crystal	space group	experiment	functional	remark	volume [Å³ per atom]
NbWS2Se2	Pmm2, No. 25	-	PBE+D3(BJ)	-	19.2
PtPd2Bi3	R-3c, No. 167	-	PET-OMat-S (machine-learned potential)	-	23.4
NaH	Fm-3m, No. 225	volume = 14.53 Å³/atom (diffraction)	PET-MAD-S 1.6+D3(BJ) (machine-learned potential)	-	13.1
AlIn3N4	P-43m	-	PET-OMat-S (machine-learned potential)	-	14.5
MgZn3S4	P-43m, No. 215	-	r²SCAN	-	20.3
corundum-type Ti2O3	R-3c, No. 167	volume = 10.53 Å³/atom (diffraction)	GGA-PBEsol	-	10.2
MgS	P6_3mc, No. 186	MgS (Fm-3m): volume = 17.61 Å³/atom (diffraction)	GGA-PBE	-	23.1
Ge2P2Te	P-3m1, No. 164	-	DFT-LDA	-	22.0
K2ReI4Cl2	I4/mmm, No. 139	-	GGA-PBE	-	37.7
TaVC2	P4/mmm, No. 123	-	PET-OMAD-S (machine-learned potential)	-	10.0
chalcopyrite ZnGeP2	-	volume = 20.05 Å³/atom (diffraction)	r²SCAN	-	19.9
Co4Al3Ga	Im-3m, No. 229	-	PET-OMat-S (machine-learned potential)	-	11.7
Ni2CuAl	Pmm2, No. 25	-	PET-OMat-S (machine-learned potential)	-	11.7
RuCoNiGe6	P3m1, No. 156	-	PET-MAD-S 1.6 (machine-learned potential)	-	15.5
Pb2SeTe	P4/mmm, No. 123	-	GGA-PBEsol	-	31.0
Pd3PtSe4S4	P-1, No. 2	-	DFT-LDA	doubtful: it relaxed to a cell whose proportions differ from the given one's by over 8%	18.9
Li6SbAs	Amm2, No. 38	-	MACE-MPA-0 (machine-learned potential)	-	18.0
PtNiSi2	Pmc21	-	r²SCAN	-	13.5
CsRbPdCl6	F-43m, No. 216	-	GGA-PBEsol	-	27.9
GaAlAs2	P3m1, No. 156	-	GGA-PBEsol	-	22.8
InGaS3	R3c, No. 161	-	PBE+D3	-	20.4
ScBiAlGaO6	R3, No. 146	-	GGA-PBEsol	-	10.9
chalcopyrite CuAlTe2	-	-	GGA-PBE	-	28.1
Co2Al	P-3m1, No. 164	-	GGA-PBEsol	-	11.1
Sn2S3Te	Pm, No. 6	-	PBE+D3(BJ)	-	24.7
GaAl3O6	R3, No. 146	-	SevenNet-l3i5 (machine-learned potential)	-	9.1
MgCd2ZnO4	Amm2, No. 38	-	GGA-PBEsol	-	14.6
SnGeO4	Cmmm, No. 65	-	GGA-PBE	-	11.1
bcc Au	-	Au (Fm-3m): volume = 16.88 Å³/atom (293 K, diffraction)	GGA-PBE	-	18.0
ScCu2N2Cl	P-6m2	-	GGA-PBEsol	-	12.6
W2MoGeSi5	Cm, No. 8	-	GGA-PBEsol	-	13.6
Ag2Cu3Al5	C2/m, No. 12	-	GGA-PBEsol	-	15.0